Computed values

Within r²SCAN, ScTiNi2Sn2 (P-4m2) is found to have an energy of formation of -0.6 eV per atom. Within r²SCAN, ZrTiAs2 (P-3m1) is found to have an energy of formation of -1.2 eV per atom. BiScS2 (R-3m) was studied in r²SCAN+rVV10, where its energy of formation equals -1.4 eV per atom. Sr5Rh14B10 (Fmmm) was studied in r²SCAN, where its energy of formation equals -0.6 eV per atom. Within r²SCAN+rVV10, Hg2CdTe2S (Imm2) is found to have an energy of formation of -0.3 eV per atom. TaV3 (Fm-3m) was studied in r²SCAN, where its energy of formation equals 0.0 eV per atom. Within r²SCAN+rVV10, half-Heusler ScAuSn (F-43m) is found to have an energy of formation of -0.9 eV per atom. Within r²SCAN+rVV10, BeHCl (C2/m) is found to have an energy of formation of -0.9 eV per atom. Within r²SCAN, ZrMn2 (P6_3/mmc) is found to have an energy of formation of -0.2 eV per atom. In experiments on ZrMn2 (P63/mmc), the formation enthalpy is -74.1 kJ/mol (powder, high-temperature direct synthesis calorimetry). Within r²SCAN, hR24-WB3 (R-3m) is found to have an energy of formation of -0.3 eV per atom. CaPd2Al (P6_3/mmc) was studied in r²SCAN, where its energy of formation equals -0.8 eV per atom. Zr2SnN (P6_3/mmc) was studied in GGA-PBEsol, where its energy of formation equals -1.3 eV per atom.